First-principles data

| Formula | Symmetry | Case | expt. | Method | Remark | Result |
|---|---|---|---|---|---|---|
| RbLi2VO4 | I-42m | - | - | DFT (PBEsol) | - | elastic constant C13 29.57 GPa; elastic constant C33 81.12 GPa; elastic constant C44 18.26 GPa; Poisson's ratio (Hill average) 0.314; longitudinal speed of sound in a polycrystal 5.033 km/s; transverse speed of sound in a polycrystal 2.619 km/s |
| GaAl4Sb5 | I-4 | - | - | r2SCAN meta-GGA | - | static dielectric constant 12.3 |
| IrRh2Si2 | C2/m | - | - | rev-vdW-DF2 | - | density of states within about 0.4 eV of the Fermi level 0.257 states/eV per atom; energy of mixing from Ir3Si2 and Rh3Si2 in the P-3m1 structure -4.577 meV/atom |
| Al2STeSe | Cc | - | - | r2SCAN meta-GGA | - | volume 27.0 Å³/atom |
| wurtzite ZnSe | - | +3% uniaxial deformation along [1-100] | unstrained ZnSe (P63mc): volume 22.39 Å³/atom (diffraction) | r2SCAN meta-GGA | - | volume 23.0 Å³/atom |
| MgHfIr2 | Fm-3m | - | - | r2SCAN meta-GGA | - | volume 16.0 Å³/atom |
| Cu2ZnTiS2Se2 | Fmm2 | - | - | B3LYP | - | volume 21.7 Å³/atom |
| CaPdAs2O6 | R3 | - | - | DFT (PBEsol) | doubtful: the cell may not be fully relaxed | hole mass (harmonic mean over directions) 6.016 m_e |
| PtAu3 | P4/mmm | - | - | DFT (PBEsol) | - | density of states within about 0.4 eV of the Fermi level 0.457 states/eV per atom |
| Cu2AgZn | P4mm | - | - | r2SCAN meta-GGA | - | resistivity times mean free path, ρλ (in the basal plane) 7.174 10⁻¹⁶ Ω m²; resistivity times mean free path, ρλ (along c) 8.004 10⁻¹⁶ Ω m² |
| ZnMoN2 | P63/mmc | +1% (0001) biaxial strain | - | HSE12 | - | theoretical band gap 1.23 eV |
| Mg2Cd4SeTe5 | P3m1 | - | - | DFT (PBEsol) | - | hole mass (harmonic mean over directions) 0.226 m_e; shear modulus (Hill average) 13.40 GPa; Young's modulus (Hill average) 36.22 GPa; elastic constant C11 62.60 GPa; elastic constant C12 31.85 GPa |
| Hf2Se3Te | P3m1 | -2.25% uniaxial deformation along [1-100] | - | rVV10 | - | volume 26.8 Å³/atom |
| ThIn2F6 | P-62m | - | - | rSCAN | doubtful: it includes the strain energy of another functional's geometry | formation energy -3.27 eV/atom |
| GeBiSe3 | R-3 | on the lattice of SiBiSe3 | - | rVV10 | - | lowest optical phonon at the zone centre (negative if imaginary) 26.62 cm⁻¹ |
| Li3TaSe4 | P-43m | - | - | r2SCAN meta-GGA | - | theoretical band gap 2.95 eV |
| Cs3Rb3Zn2HgTe3 | Imm2 | - | - | PET-OMat-S (machine-learned potential) | - | volume 44.3 Å³/atom |
| BeHg2Se3 | Cmc21 | - | - | HISS | - | theoretical band gap 1.58 eV |
| MgGaAlSeSTe2 | P1 | +1% (010) biaxial strain | - | HISS | - | theoretical band gap 2.98 eV |
| Al3GaAs2Sb2 | C2 | - | - | rSCAN | doubtful: it includes the strain energy of another functional's geometry | energy of mixing from Al2AsSb and Ga2AsSb in the I-42d structure 2.431 meV/atom |
| Cd5Cu | P4/mmm | - | - | DFT (PBEsol) | - | lowest optical phonon at the zone centre (negative if imaginary) 28.39 cm⁻¹ |
| BeZnSnSiAs4 | I-4 | - | - | DFT (PBEsol) | doubtful | mean electronic relative permittivity 13.41; long-wavelength refractive index (mean over directions) 3.662 |
| Ge2C3 | R3m | - | - | DFT (PBEsol) | without LO-TO splitting | highest zone-center phonon frequency 988 cm-1 |
| Lu3ScIn4 | I4/mmm | - | - | HSE06 hybrid DFT | - | density of states within about 0.4 eV of the Fermi level 0.602 states/eV per atom; shear modulus (Hill average) 35.88 GPa; Young's modulus (Hill average) 90.42 GPa; highest zone-centre vibration of the computed cell 191.6 cm⁻¹; energy of mixing from ScIn and LuIn in the P4/mmm structure 9.836 meV/atom; Poisson's ratio (Hill average) 0.260 |